{"formula": "Zn3PtY3Si2", "case": "(10-10)-oriented film, film thickness ~12 Å, plane indexed on the ordered lattice", "xc": "AM05", "E_vac − E_F [eV]": 2.56}
{"formula": "La2Sr", "case": "(110)-oriented film, ca. 8 Å thick, outermost strontium exchanged for calcium", "xc": "HSE06", "calculated band-gap energy [eV]": 0.00}
{"formula": "Be2MgN2", "sg": "P-3m1", "xc": "r²SCAN+D3(BJ)-ATM", "formation enthalpy [eV/atom]": -1.26}
{"formula": "barium titanium oxide (BaTiO3)", "sg": "P21/m", "case": "(001)-oriented surface, film thickness 12.6 Å", "xc": "HISS", "IP [eV]": 6.76}
{"formula": "thortveitite-type cadmium pyrovanadate", "xc": "PBEsol", "formation enthalpy [eV/atom]": -1.99}
{"formula": "Al2GaPdRh2Hf3(010)", "sg": "Amm2", "case": "film thickness 18.6 Å", "xc": "r²SCAN", "E_surf [J m⁻²]": 2.36}
{"formula": "akimotoite (magnesium metasilicate)", "case": "chromium replacing silicon, site fraction 1/8", "xc": "HSE06", "remark": "doubtful", "calculated widest DOS gap near the Fermi level E_F [eV]": 2.663, "experimental value": "undoped MgSiO3 (enstatite, Pbca): band gap 8.8 eV (300 K, normal-incidence specular reflectance)"}
{"formula": "Ga6AuRu5", "sg": "Immm", "case": "neutral ruthenium monovacancy (site 1 of 3), 24-atom supercell", "xc": "SG4", "N(E) within ~0.4 eV of E_F [states/eV per atom]": 0.477}
{"formula": "SnRhIrLaP", "sg": "P4/nmm", "case": "neutral lanthanum monovacancy, 30-atom supercell, referenced to the pure elements", "xc": "r²SCAN", "formation energy [eV]": 4.68}
{"formula": "LaAl3Si", "sg": "I4mm", "case": "Ga substituting for Al (5-fold site), 1 in 15", "xc": "vdW-DF-cx", "remark": "doubtful: it includes the strain energy of another functional's geometry", "substitution energy E_sub [eV]": -0.39}
{"formula": "AlLa2Ge2", "sg": "P4/mbm", "case": "neutral aluminum-on-germanium antisite, 30-atom supercell, referenced to the pure elements", "xc": "PBEsol", "formation energy [eV]": 0.75}
{"formula": "Pd3Rh4PtAg4", "sg": "Cm", "xc": "PBEsol", "polycrystalline P-wave velocity [km/s]": 4.833, "polycrystalline shear wave velocity [km/s]": 2.409, "Debye temperature from elastic constants [K]": 327.4}
{"formula": "InCsF3", "sg": "R-3", "xc": "N12", "volume per atom [Å3/atom]": 20.7}
{"formula": "ordered In0.25Al0.75N", "sg": "P21", "case": "carbon replacing nitrogen (site 1 of 4), site fraction 1/16", "xc": "r²SCAN", "net magnetic moment of the simulation cell (spin only) [μ_B]": 1, "largest local magnetic moment (spin contribution) [μ_B]": 0.445}
{"formula": "Nb3Si2", "sg": "P4/mbm", "case": "(101) surface, 6.2 Å film", "xc": "PBEsol", "E_vac − E_F [eV]": 3.93}
{"formula": "In2Cs2As2O(010)", "sg": "C2/m", "case": "film thickness 10.8 Å", "xc": "AM05", "IP [eV]": 3.43}
{"formula": "HCuOF", "sg": "P21/c", "case": "zinc replacing copper, site fraction 1/8", "xc": "HSE06", "substitution energy E_sub [eV]": -1.67}
{"formula": "Mg3La4", "sg": "Cmmm", "case": "Cd substituting for Mg, 1 in 12", "xc": "LDA", "N(E) within ~0.4 eV of E_F [states/eV per atom]": 1.339}
{"formula": "ordered Sr0.25Ca0.75Cu(11-20)", "sg": "P3m1", "case": "film thickness 4.2 Å", "xc": "PBEsol", "remark": "doubtful", "N(E) within ~0.2 eV of E_F [states/eV per atom]": 0.471}
{"formula": "Sc2BaTe4", "sg": "Cmcm", "case": "lead replacing scandium, site fraction 1/8", "xc": "PET-OMAD-S+D3(BJ) (machine-learned potential)", "substitution energy E_sub [eV]": 2.94}
{"formula": "ordered In0.5Ga0.5Se", "sg": "P3m1", "case": "two-dimensional (2D) nanosheet, 3-layer slab", "xc": "r²SCAN+D3(BJ)", "average nearest-neighbour interatomic distance [angstrom]": 2.555, "distance between the outermost atomic planes [angstrom]": 21.64, "mean interlayer spacing ⟨d⟩ [angstrom]": 8.286}
{"formula": "BiInMg", "sg": "Pnma", "xc": "r²SCAN", "bulk modulus B [GPa]": 36}
{"formula": "hexagonal Pd2Ge", "case": "aluminum replacing palladium (4-fold site), 16.7% Al doping", "xc": "r²SCAN", "unit cell dimension a [angstrom]": 7.245, "c [angstrom]": 2.999, "doped-site bond distance d_avg, averaged over the 4 nearest neighbours [angstrom]": 2.587, "change in average atomic volume [%]": 0.924}
{"formula": "BaMg8Al4", "sg": "I4/mmm", "case": "Au substituting for Mg (10-fold site), 1 in 32", "xc": "HSE06", "N(E) within ~0.4 eV of E_F [states/eV per atom]": 0.328}
{"formula": "HgPd5As", "sg": "P4/mmm", "case": "neutral boron in an interstitial position, 28-atom supercell, referenced to the pure elements", "xc": "HSE06", "remark": "doubtful: it includes the strain energy of another functional's geometry", "formation energy [eV]": 0.38}
{"formula": "Zn8S3Se2Te3", "sg": "Pm", "case": "antimony replacing selenium (site 2 of 2), site fraction 1/4", "xc": "r²SCAN", "remark": "doubtful", "net magnetic moment of the simulation cell (spin only) [μ_B]": 0.333, "largest local magnetic moment (spin contribution) [μ_B]": 0.089}
{"formula": "Al2Ca4N", "case": "(110)-oriented film, slab thickness of about 8 Å, indexed in the ordered cell, Ca atoms nearest the surface replaced with Ba", "xc": "r²SCAN", "calculated band-gap energy [eV]": 0.00}
{"formula": "NiPtNb2", "sg": "I4/mmm", "case": "neutral niobium monovacancy, 36-atom supercell, referenced to the pure elements", "xc": "r²SCAN", "formation energy [eV]": 2.15}
{"formula": "ordered Si0.5Sn0.5(001)", "sg": "P4322", "case": "8.9 Å thick hydrogen-passivated film", "xc": "GW (G₀W₀@r²SCAN)", "calculated band-gap energy [eV]": 2.25}
{"formula": "GaSc2Y2N5", "sg": "R-3m", "case": "neutral yttrium monovacancy, 30-atom supercell", "xc": "PBEsol", "remark": "doubtful: the moment doesn't fit the electron count, so bands are partly filled on this k-mesh", "net magnetic moment of the simulation cell (spin only) [μ_B]": 1.64, "largest local magnetic moment (spin contribution) [μ_B]": 0.237}
{"formula": "cubic pyrochlore calcium pyroniobate", "xc": "HSE06", "unit cell dimension a [angstrom]": 10.41, "experimental value": "a = 10.34 Å (diffraction)"}
{"formula": "IrCaB", "sg": "C2/m", "xc": "PET-OMAD-S (machine-learned potential)", "remark": "doubtful", "volume per atom [Å3/atom]": 17.5}